Crystal & Symmetry & Case & Method & Result & measured \\
\hline
TiGeO₄ & Cmmm, No. 65 & pressurized to 2.5 GPa & PBEsol & lattice constant a 6.375 Å; unit-cell parameter b 6.401 Å; lattice constant c 2.888 Å; density 5.199 g/cm³; ⟨d_NN⟩ 1.906 Å; shortest bond length from O to its first coordination sphere 1.893 Å & - \\
MoCuN₂ & P6₃/mmc, No. 194 & - & PBEsol & lattice constant a 2.893 Å; lattice constant c 10.52 Å; density 8.169 g/cm³; ⟨d_NN⟩ 2.105 Å & - \\
GaAlO3 & Cm & +1% biaxial strain in the (001) plane & PBE & lattice constant a 12.31 Å; unit-cell parameter b 3.042 Å; lattice constant c 5.766 Å; density 4.590 g/cm³; ⟨d_NN⟩ 1.848 Å; shortest bond length from O to its first coordination sphere 1.791 Å & - \\
Au₃Pd₃Ge₂ & R3̄m, No. 166 & pressurized to 4 GPa & PBE & lattice constant a 4.446 Å; lattice constant c 23.02 Å; density 13.34 g/cm³; ⟨d_NN⟩ 2.711 Å; avg. 1NN shell distance (Au site) 2.934 Å & - \\
B20 cobalt monosilicide & - & pressurized to 6 GPa & r2SCAN & lattice constant a 4.350 Å; density 7.024 g/cm³; ⟨d_NN⟩ 2.279 Å; shortest bond length from Co to its first coordination sphere 2.279 Å; maximum distance from Co to its first-shell neighbors 2.677 Å; relative volume change -2.272 % & CoSi (B20, P213) at ambient pressure: a = 4.444 Å; CoSi (FeSi type, P213) at ambient pressure: density = 6.592 g/cm³ (X-ray) \\
Eu2SmRu2Ge2 & Pbcm & - & PBE+U & lattice constant a 6.003 Å; unit-cell parameter b 7.868 Å; lattice constant c 13.67 Å & - \\
Ga₂Zn₄O₇ & P6₃/mmc, No. 194 & +1.5% strain applied along the [112̄0] axis & PBEsol & lattice constant a 3.191 Å; lattice constant c 32.85 Å; density 5.812 g/cm³; ⟨d_NN⟩ 1.957 Å; shortest bond length from Ga to its first coordination sphere 1.852 Å; maximum distance from Ga to its first-shell neighbors 2.095 Å & - \\
Mn₅Pr₈C₁₂ & C2/m, No. 12 & - & PBE & lattice constant a 28.26 Å; unit-cell parameter b 3.817 Å; lattice constant c 7.703 Å; angle between the a and c axes of the conventional cell 90.50 deg & - \\
B20 iron monosilicide & - & - & PBE & lattice constant a 4.464 Å; density 6.267 g/cm³; ⟨d_NN⟩ 2.286 Å & a = 4.489 Å (B20, 298 K), density = 6.18 g/cm³ \\
Zr₂Ge₂SeS & P4mm, No. 99 & - & LDA & lattice constant a 3.619 Å; lattice constant c 8.091 Å; density 6.875 g/cm³; ⟨d_NN⟩ 2.661 Å & - \\
Mg₃Se₂Te & P3̄m1, No. 164 & - & PBEsol & lattice constant a 3.963 Å; lattice constant c 9.713 Å; density 4.505 g/cm³; ⟨d_NN⟩ 2.782 Å & - \\
Ni₄GeSi₃ & Pm, No. 6 & +2% strain applied along the [010] axis & PBEsol & lattice constant a 5.099 Å; unit-cell parameter b 3.462 Å; lattice constant c 5.517 Å; density 6.678 g/cm³; ⟨d_NN⟩ 2.279 Å; shortest bond length from Ge to its first coordination sphere 2.324 Å & - \\
As₃Sb & Pm, No. 6 & +0.8% strain applied along the [001] axis & PBEsol & lattice constant a 4.151 Å; unit-cell parameter b 3.924 Å; lattice constant c 5.784 Å; density 6.132 g/cm³; ⟨d_NN⟩ 2.583 Å; shortest bond length from Sb to its first coordination sphere 2.716 Å & - \\
Sn₂CuAu & R3, No. 146 & +1% biaxial strain parallel to (0001) & r2SCAN & lattice constant a 7.475 Å; lattice constant c 15.74 Å; density 9.772 g/cm³; ⟨d_NN⟩ 2.650 Å; shortest bond length from Cu to its first coordination sphere 2.487 Å; maximum distance from Cu to its first-shell neighbors 2.908 Å & - \\
AlCoSm₃S₇ & P6₃, No. 173 & - & PBE & lattice constant a 9.698 Å; lattice constant c 6.205 Å & - \\
Zr₃HfN₄ & C2/m, No. 12 & +1.6% strain applied along the [010] axis & r2SCAN & lattice constant a 10.66 Å; unit-cell parameter b 3.280 Å; lattice constant c 5.580 Å; density 8.780 g/cm³; ⟨d_NN⟩ 2.261 Å; shortest bond length from Zr to its first coordination sphere 2.290 Å & - \\
AlSc₂GaB₂N₆ & Cm, No. 8 & -1% strain applied along the [100] axis & PBE & lattice constant a 10.49 Å; unit-cell parameter b 2.980 Å; lattice constant c 8.142 Å; density 3.865 g/cm³; ⟨d_NN⟩ 1.732 Å; shortest bond length from Sc to its first coordination sphere 2.032 Å & - \\
Ge₅Si₂C & P3m1, No. 156 & -3% strain applied along the [112̄0] axis & PBEsol & lattice constant a 3.783 Å; lattice constant c 12.58 Å; density 4.691 g/cm³; ⟨d_NN⟩ 2.243 Å; shortest bond length from C to its first coordination sphere 2.010 Å; maximum distance from C to its first-shell neighbors 2.291 Å & - \\
SnGe₄SeTe₄ & Cm, No. 8 & - & r2SCAN+rVV10 & lattice constant a 7.239 Å; unit-cell parameter b 4.177 Å; lattice constant c 18.25 Å; density 6.062 g/cm³; ⟨d_NN⟩ 2.814 Å; angle between the a and c axes of the conventional cell 97.55 deg & - \\
Al₂InSc₃N₆ & C2, No. 5 & -1% strain applied along the [001] axis & r2SCAN & lattice constant a 5.387 Å; unit-cell parameter b 9.307 Å; lattice constant c 5.352 Å; density 5.080 g/cm³; ⟨d_NN⟩ 2.120 Å; shortest bond length from Al to its first coordination sphere 2.057 Å & - \\
Ru₅Ta₃B₂ & P4/mbm, No. 127 & -1.2% strain applied along the [110] axis & PBE & lattice constant a 9.411 Å & - \\
SnGeSi₂O₈ & C2, No. 5 & - & r2SCAN & lattice constant a 7.114 Å; unit-cell parameter b 7.090 Å; lattice constant c 7.184 Å; density 3.442 g/cm³; ⟨d_NN⟩ 1.660 Å; angle between the a and c axes of the conventional cell 90.12 deg & - \\
Nd3Mn11B4 & P6/mmm & - & PBE & lattice constant a 5.296 Å; lattice constant c 10.03 Å & - \\
TiLa₂MgO₆ & R3̄, No. 148 & - & PBE & lattice constant a 5.630 Å; lattice constant c 13.55 Å; density 5.974 g/cm³; ⟨d_NN⟩ 2.067 Å & - \\
Cu₄Ni₃ & I4/mmm, No. 139 & pressurized to 12 GPa & PBEsol & lattice constant a 2.442 Å; lattice constant c 24.17 Å; density 9.911 g/cm³; ⟨d_NN⟩ 2.423 Å; shortest bond length from Cu to its first coordination sphere 2.434 Å; maximum distance from Cu to its first-shell neighbors 2.474 Å & - \\
MoWNbSi₆ & Fmm2, No. 42 & -0.8% biaxial strain parallel to (001) & PBEsol & lattice constant a 4.515 Å; unit-cell parameter b 7.867 Å; lattice constant c 13.69 Å; density 7.394 g/cm³; ⟨d_NN⟩ 2.608 Å; shortest bond length from Si to its first coordination sphere 2.606 Å & - \\
NbTaAl₂N₄O₂ & P1, No. 1 & - & PBE & lattice constant a 5.452 Å; unit-cell parameter b 5.833 Å; lattice constant c 5.841 Å; density 4.170 g/cm³; ⟨d_NN⟩ 1.837 Å; shortest bond length from N to its first coordination sphere 1.868 Å & - \\
silver thiophosphate & Pmn2₁, No. 31 & +2.4% biaxial strain parallel to (001) & r2SCAN & lattice constant a 7.800 Å; unit-cell parameter b 7.100 Å; lattice constant c 6.285 Å; density 4.607 g/cm³; ⟨d_NN⟩ 2.242 Å; shortest bond length from P to its first coordination sphere 2.046 Å & Ag3PS4 (Pmn21): a = 7.647, b = 6.858, c = 6.506 Å (diffraction, on the paper's own axes) \\
FeCoNi & P2/m & -1.6% uniaxial strain along [001] & PBE & lattice constant a 4.374 Å; unit-cell parameter b 2.514 Å; lattice constant c 6.043 Å; density 8.668 g/cm³; ⟨d_NN⟩ 2.468 Å; shortest bond length from Fe to its first coordination sphere 2.459 Å & - \\
Sn₄GeSi₇ & Pm, No. 6 & - & PBEsol & lattice constant a 7.131 Å; unit-cell parameter b 4.125 Å; lattice constant c 10.01 Å; density 4.196 g/cm³; ⟨d_NN⟩ 2.430 Å; angle between the a and c axes of the conventional cell 90.45 deg & - \\
ZnPbSiS₄ & R3m, No. 160 & - & PBE+D3(BJ) & lattice constant a 3.546 Å; lattice constant c 42.79 Å; density 4.584 g/cm³; ⟨d_NN⟩ 2.414 Å; shortest bond length from Pb to its first coordination sphere 2.624 Å; maximum distance from Pb to its first-shell neighbors 2.624 Å & - \\
β-quartz silica & - & - & PBEsol & lattice constant a 5.080 Å; lattice constant c 5.559 Å; density 2.409 g/cm³; ⟨d_NN⟩ 1.615 Å; shortest bond length from O to its first coordination sphere 1.615 Å; maximum distance from O to its first-shell neighbors 1.615 Å & a = 5.01, c = 5.47 Å (β-quartz, high-temperature phase), density = 2.533 g/cm³ (high quartz (hexagonal, called α in source), high-temperature form) \\